DFT results

With MACE-MPA-0 (machine-learned potential), we obtain for Ge$_{4}$AsP$_{3}$ (space group I4mm) (under 9 GPa pressure) a lowest Γ-point phonon frequency excluding acoustic modes (imaginary reported as negative) of 81.61 cm⁻¹.

With revTPSS, we obtain for magnesium metasilicate (space group R3c) (under 4.5 GPa pressure) a volume of 8.3 Å³/atom. Experimentally, MgSiO3 (Pbca) at ambient pressure has a volume of 10.39 Å³/atom (diffraction).

Calculations on CaAgSeCl (space group R$\bar{3}$m) with HSE06+D3 yield a density of 4.402 g cm⁻³, an average nearest-neighbour interatomic distance of 2.749 Å, a unit-cell parameter a of 4.272 Å, a unit-cell edge length c of 37.57 Å and a mean bond length between the Cl site and its 3 nearest neighbours of 2.778 Å.

Calculations on Ga$_{5}$AlP$_{6}$ (gallium aluminum phosphide) (space group C222) with PBEsol yield a lowest Γ-point phonon frequency excluding acoustic modes (imaginary reported as negative) of 95.46 cm⁻¹, a lattice thermal conductivity at 300 K, averaged over x, y and z of 53.87 W m-1 K-1 and a mean phonon thermal conductivity κ$_{ph}$ at 300 K, excluding phonon-isotope scattering of 55.95 W m-1 K-1.

With PBEsol, we obtain for SnCN$_{2}$ (space group P6$_{3}$/mmc) a volume of 16.1 Å³/atom.

With r²SCAN, we obtain for Ba$_{3}$SrCo$_{2}$Pd$_{2}$N$_{2}$ (space group Fmmm) a computed band gap of 0.00 eV.

With LAK, we obtain for SrVO2 (space group R-3m) (on the lattice of CaVO2) a maximum local spin moment of 2.525 μB.

Calculations on HgScAu$_{2}$Si$_{2}$ (mercury scandium gold silicide) (space group P$\bar{6}$m2) (+4.5% biaxial strain parallel to (0001), zero out-of-plane strain) with HSE06 yield a computed band gap of 0.00 eV.

Calculations on Fe$_{4}$HfSi$_{3}$ (iron hafnium silicide) (space group P4/mmm) (-3% biaxial strain parallel to (001)) with r²SCAN yield a volume of 11.0 Å³/atom.

Calculations on In2Ga2AsSb3 (space group P3m1) with r²SCAN yield a unit-cell parameter a of 4.398 Å, a unit-cell edge length c of 14.56 Å, a density of 5.510 g cm⁻³ and an average nearest-neighbour interatomic distance of 2.681 Å.

Calculations on NbMo$_{3}$Al$_{4}$ intermetallic (space group Pm) with HSE06 yield a density of electronic states g(E) within roughly 0.2 eV on either side of the Fermi level of 0.330 states/eV per atom.

With LDA, we obtain for BeHg$_{3}$Te$_{4}$ (beryllium mercury telluride) (space group I$\bar{4}$2m) a volume of 29.7 Å³/atom.

Calculations on Cd$_{3}$HgSb$_{4}$AsP$_{3}$ (space group Cm) with MACE-MPA-0 (machine-learned potential) yield a volume of 26.5 Å³/atom.

With r²SCAN, we obtain for hexagonal chromium disilicide a formation energy of -0.25 eV atom⁻¹. Experimentally, it has a formation enthalpy of -100.5 kJ/mol (hexagonal, 298 K).

Calculations on Rb$_{4}$HClBr$_{2}$ (space group P2/m) with LDA yield a volume of 32.7 Å³/atom.

Calculations on CrAu2 (space group Fmmm) with r²SCAN yield a formation energy of -0.11 eV atom⁻¹.

Calculations on Al3P2Sb (space group Imm2) with r²SCAN yield a polycrystalline transverse sound velocity of 3.746 km/s and a θ$_{D}$^el of 434.9 K.

With SG4, we obtain for ScAu4 (space group I4/m) (+2.4% uniaxial strain along [110]) a volume of 17.3 Å³/atom.

Calculations on In3Ga2AlP6 (space group C222) with evGW0@r2SCAN yield a computed minimum vertical band gap of 2.112 eV.

Calculations on Ga$_{2}$TeSe (space group P$\bar{6}$m2) ([11$\bar{2}$0] axis strained uniaxially by -2.4%) with PET-OMAD-S+D3(BJ) (machine-learned potential) yield a lowest Γ-point phonon frequency excluding acoustic modes (imaginary reported as negative) of 25.26 cm⁻¹.

With HSE06, we obtain for PdZn$_{7}$ intermetallic (space group Fm$\bar{3}$m) a density of electronic states g(E) within roughly 0.2 eV on either side of the Fermi level of 0.185 states/eV per atom.

With r²SCAN, we obtain for Mg$_{2}$CdO$_{3}$ (magnesium cadmium oxide) (space group P4/nmm) a volume of 10.8 Å³/atom.

With HSE06, we obtain for Sc2SnGeO7 (space group Cm) a density of 4.446 g cm⁻³, an average nearest-neighbour interatomic distance of 1.869 Å, a unit-cell parameter a of 6.542 Å, a b-axis length of 8.866 Å, a unit-cell edge length c of 5.181 Å and an angle β between the conventional lattice vectors a and c of 102.2 deg.

Calculations on ZrGeO4 (space group Cmmm) (at 2 GPa) with rigid-ion Morse (force field) yield a volume of 11.0 Å³/atom. When ZrGeO4 (I41/a) at ambient pressure is measured, the volume is 10.41 Å³/atom (diffraction).